DFT results

formula; symmetry; case; expt.; functional; result
TiO2; I4/m; Hf_Ti defect, sublattice concentration 1/12; -; DFT (PBEsol); "cell parameter a 8.720 Å; length of lattice vector c 3.784 Å; average distance from the dopant site to its 4 nearest neighbors 1.981 Å; atomic volume change ΔΩ/Ω_0 1.908 %"
Sr3BaF8; C2/m; Sc_Sr defect (site 1 of 2), dopant: Sc, 11.1%; -; DFT (PBEsol); "cell parameter a 13.70 Å; b lattice parameter 4.106 Å; length of lattice vector c 7.112 Å; average distance from the dopant site to its 8 nearest neighbors 2.342 Å; atomic volume change ΔΩ/Ω_0 -2.412 %"
alpha-Ta2C; P-3m1; O substituting for C, 1 in 9; -; r2SCAN meta-GGA; "cell parameter a 3.112 Å; length of lattice vector c 4.936 Å; average distance from the dopant site to its 6 nearest neighbors 2.242 Å; atomic volume change ΔΩ/Ω_0 -0.288 %"
Ni3CoSi4; Pm; +2% biaxial strain in the (100) plane, indexed on the ordered cell; -; DFT (PBEsol); "cell parameter a 5.046 Å; b lattice parameter 3.304 Å; length of lattice vector c 5.738 Å"
CePd2Ga2; P4/nmm; -; a = 4.425, c = 9.845 Å (polycrystal, 295 K, powder XRD); DFT (PBEsol); "cell parameter a 4.202 Å; length of lattice vector c 10.44 Å; crystal density 8.872 g/cm³; average nearest-neighbor distance 2.626 Å; smallest interatomic separation 2.456 Å"
Si5C3Ge2; R3m; -; -; DFT-LDA; "cell parameter a 3.322 Å; length of lattice vector c 44.42 Å"
In4Li5; P-3m1; -; -; DFT (PBEsol); "cell parameter a 4.712 Å; length of lattice vector c 8.774 Å"
Ge2Si; C2/m; biaxially strained by +0.5% in the (001) plane ({311} in cubic notation); -; DFT (PBEsol); "cell parameter a 13.15 Å; b lattice parameter 3.986 Å; length of lattice vector c 5.577 Å"
AlInN2; P3m1; C_N defect (site 5 of 6), dopant: C, 16.7%; -; DFT (PBEsol); "cell parameter a 3.301 Å; length of lattice vector c 16.65 Å; average distance from the dopant site to its 4 nearest neighbors 2.125 Å; atomic volume change ΔΩ/Ω_0 1.312 %"
Ga2In2GeO8; P1; -; -; DFT (PBEsol); "cell parameter a 3.141 Å; b lattice parameter 6.548 Å; length of lattice vector c 8.122 Å"
HfNBr; -; sheet; -; DFT (PBEsol); "cell parameter a 3.534 Å; b lattice parameter 4.092 Å; thickness t measured between outermost atomic centres 5.832 Å"
PbMgSe2; R-3m; -; -; r2SCAN meta-GGA; "cell parameter a 4.097 Å; length of lattice vector c 20.56 Å"
SnPb3Se4; Pm-3m; Cl substituting for Se (next to 6 Pb), 12.5% Cl; -; DFT (PBEsol); "cell parameter a 6.077 Å; average distance from the dopant site to its 6 nearest neighbors 3.080 Å; atomic volume change ΔΩ/Ω_0 0.446 %"
Ru5Ta3B2; P4/mbm; Hf_Ta defect (8-fold site), sublattice concentration 1/12; -; DFT (PBE); "cell parameter a 9.440 Å; length of lattice vector c 3.025 Å; average distance from the dopant site to its 8 nearest neighbors 2.671 Å; atomic volume change ΔΩ/Ω_0 0.390 %"
YLa; P3m1; -; -; r2SCAN meta-GGA; "cell parameter a 3.698 Å; length of lattice vector c 11.88 Å"
SrCO3; Pnma; -; a = 6.027, b = 5.107, c = 8.414 Å (diffraction, on the paper's own axes), density = 3.785 g/cm³ (orthorhombic); DFT (PBE); "cell parameter a 7.133 Å; b lattice parameter 9.006 Å; length of lattice vector c 4.647 Å; crystal density 3.285 g/cm³; average nearest-neighbor distance 1.543 Å; smallest interatomic separation 1.292 Å"